Calculated properties

| Formula | Space group | Case | Theory | Remark | Result | expt. |
|---|---|---|---|---|---|---|
| ZrTiN | Cmmm | - | DFT-LDA | - | density of states within about 0.2 eV of the Fermi energy 0.555 states/eV per atom | - |
| NiCuAl4 | P3m1 | Ge_Al defect (next to 3 Ni), substituted fraction x = 1/16 | DFT (PBEsol) | - | energy of substitution 0.38 eV | - |
| V2MnFe(110) surface | P4/mmm | film thickness 4.0 Å | DFT (PBEsol) | - | net magnetization 0.08 μB/atom | - |
| MoSeTe | R3m | free-standing 2D crystal, N = 3 layers | PBE+D3(BJ) | doubtful | electron affinity χ 3.41 eV | - |
| CdHgS2 | R3m | As substituting for S (next to 3 Cd and 1 Hg), 1 in 14 | DFT (r2SCAN) | - | energy of substitution 2.16 eV | - |
| SnGeSe4 | C2/m | free-standing 2D crystal, N = 2 layers | PBE+D3(BJ) | - | average nearest-neighbor distance 2.611 angstrom; geometric thickness (center to center of the outermost atoms) 9.055 angstrom; avg. interlayer spacing 5.919 angstrom | - |
| HfMoSi | Pnma | - | SevenNet-0 (machine-learned potential) | - | cell volume per atom 16.7 Å^3/atom | - |
| CrSeTe | P3m1 | - | vdW-DF-cx | - | computed band gap E_g 0.00 eV | - |
| MgZnO2 | Cm | Cu_i^0 defect, 32-atom supercell, referenced to the pure elements | MACE-MPA-0 (machine-learned potential) | - | energy of formation 3.19 eV | - |
| WMoCuAl5 | P4/mmm | - | DFT (PBE) | - | unit-cell edge length a 3.778 angstrom; cell parameter along the c axis 8.290 angstrom | - |
| LaNi2Si(11-20) surface | R-3m | film thickness 8.0 Å | DFT (r2SCAN) | - | vacuum work function 3.63 eV | - |
| Ga5AlAs6 | P3m1 | - | vdW-DF | - | computed largest spacing between adjacent energy levels near the Fermi level 0.633 eV; computed E_LUMO − E_HOMO 0.633 eV | - |
| PtPdSi | C2/m | Au_Pd defect, substituted fraction x = 1/8 | LAK | - | density of states within about 0.4 eV of the Fermi energy 0.304 states/eV per atom | - |
| NiAgCu2 | P4mm | - | DFT (r2SCAN) | - | density of states within about 0.2 eV of the Fermi energy 0.474 states/eV per atom; Fermi-surface average of v_F 5.542 10⁵ m/s | - |
| Ge4SnSiN8 | Pm | - | vdW-DF-cx | - | computed band gap E_g 1.92 eV | - |
| La2O3 | P6/mmm | N substituting for O, under +2% of biaxial strain in the (0001) plane, 1 in 18 | SevenNet-l3i5 (machine-learned potential) | - | energy of substitution 4.92 eV | - |
| D023 HfAl3 | I4/mmm | - | DFT (PBE) | - | density of states within about 0.2 eV of the Fermi energy 0.293 states/eV per atom | - |
| MgO(110) surface | - | film thickness 6.0 Å | DFT (PBEsol) | - | ionization energy 4.87 eV | MgO (Fm-3m): ionisation energy 6.7 eV (MIES) |
| bridgmanite (MgSiO3) | - | (100)-oriented surface, film thickness 7.4 Å | DFT (PBEsol) | - | electron affinity χ 3.10 eV | - |
| MnP2O6 | P-31m | neutral O interstitial, 27-atom cell | DFT (PBEsol) | - | computed largest spacing between adjacent energy levels near the Fermi level 1.951 eV; computed E_LUMO − E_HOMO 1.951 eV | - |
| θ-Al2O3 | C2/m | (100) surface, 17.4 Å film | hybrid DFT (HSE06) | - | electron affinity χ 2.19 eV | Al2O3 (amorphous): electron affinity 3 eV |
| Au | Fm-3m | - | DFT (PBE) | - | bulk modulus 139 GPa | bulk modulus 173 GPa (fcc, 293 K, adiabatic, from elastic moduli) |
| CoFe | - | slab cut parallel to the (11-20) plane, t ≈ 9 Å, outermost Fe atoms replaced with Mo | DFT (PBE) | doubtful | density of states within about 0.2 eV of the Fermi energy 1.333 states/eV per atom; spin polarisation near the Fermi level -14.98 %; maximum spin magnetic moment on a single atom 2.218 μ_B | - |
| rock-salt CaSe | Fm-3m | (001) surface, 11.9 Å film | RPBE | - | computed E_g (direct) 2.478 eV | bulk CaSe (Fm-3m): smallest direct gap 4.9 eV (at an unstated temperature) |
| Cd3SSeTe(010) surface | Imm2 | film thickness 4.4 Å | DFT (PBE) | - | ionization energy 5.40 eV | - |
| Ti | Fm-3m | (110) surface, 5.7 Å film | PW91 | - | vacuum work function 3.38 eV | Ti (P63/mmc): work function 4.33 eV (approximate) |
| BaPb2Ti3O9 | P3m1 | - | DFT (PBE) | - | electron effective mass m* 1.57 m0 | - |
| NbSe2 | P63/mmc | - | PBE+D3(BJ) | - | unit-cell edge length a 3.419 angstrom; cell parameter along the c axis 12.54 angstrom; mass density 6.561 g/cm³; average nearest-neighbor distance 2.591 angstrom; avg. interlayer spacing 6.271 angstrom | a = 3.44 Å (2H (C27)), density 6.3 g/cm³ (2H) |
| VMo4(010) surface | Fmmm | film thickness 8.9 Å | DFT (PBE) | - | vacuum work function 4.58 eV | - |
| MnPd4Zn | P21/m | (010) surface, 8.3 Å film | DFT-LDA | not the ground state; doubtful: it includes the strain energy of another functional's geometry | γ_surf 2.07 J/m² | - |
| TiMoP2 | Imm2 | As substituting for P (next to 4 Mo and 2 Ti), 1 in 18 | DFT (r2SCAN) | - | energy of substitution 0.65 eV | - |
| CuSi2P3 | P3m1 | - | RPBE+D3 | - | computed band gap E_g 0.00 eV | - |